First-principles data

Compound	Space group	System	Method	Remark	Magnetic moment [μB per atom]	experiment
TiNi4GeO8	No. 216	-	DFT-r2SCAN	not the ground state	0.57	-
Ni3PdCo2	No. 156	(0001) biaxial strain, ε = -4.5%	revTPSS	-	0.93	-
BiMnLaO	No. 129	pressure: 4 GPa	DFT-HSE06	-	0.00	-
Ni3Mn2CrP3	No. 38	-	DFT-PBEsol	-	0.73	-
C15 Fe2Lu	No. 227	moments aligned ferromagnetically	SCAN	-	1.30	Fe2Lu (Fd-3m): saturation moment per atom 0.99 μB (4.2 K, saturation magnetization)
CoMnSi	No. 194	-	DFT-PBEsol	-	0.81	-
NiCo2Fe	No. 123	(100) biaxial strain, ε = -1%	revTPSS	-	1.63	-
TaFeSr2O6	No. 123	ε_[100] = +1.5%, uniaxial	SCAN	-	0.47	-
SmSbTe	No. 129	using the LaSbTe cell parameters	DFT-PBE	-	1.81	-
L10 manganese aluminum	-	-	DFT-r2SCAN	-	1.31	-
FeTa3S6	No. 182	ε_[0001] = -1.5%, uniaxial	DFT-HSE06	-	0.10	-
CrNbN2	No. 123	ε_[100] = -1.5%, uniaxial	DFT-PBEsol	-	0.58	-
Mn3SSe2	No. 12	-	DFT-PBEsol	-	0.00	-
KTiPCl	R3m	-	DFT-PBE	-	0.25	-
V8Rb2O17	No. 12	-	DFT-r2SCAN	-	0.30	-
Ni	P63/mmc	-	DFT (LDA)	-	0.59	Ni (fcc, Fm-3m): saturation moment per atom 0.606 μB (0 K)
Fe3GaC	Pm-3m	spins alternating (111) planes	DFT-PBEsol	-	0.00	-
PrVO3	Pm-3m	-	DFT-PBEsol	-	0.51	-
NiKNaF4	No. 107	(001) biaxial strain, ε = +2.4%	PBE+U	-	0.29	-
TaNbCo4	P-6m2	+2.4% biaxial strain in the (0001) plane	DFT-PBEsol	doubtful	0.41	-
KFe2Sb2	I4/mmm	-	SCAN	-	0.87	-
Ca2TiRuO6	I4/m	-	DFT-r2SCAN	-	0.20	-
VHfBa2O6	No. 123	-	DFT-PBE	-	0.10	-
Mn2PBr	P3m1	-	optB88-vdW	-	0.04	-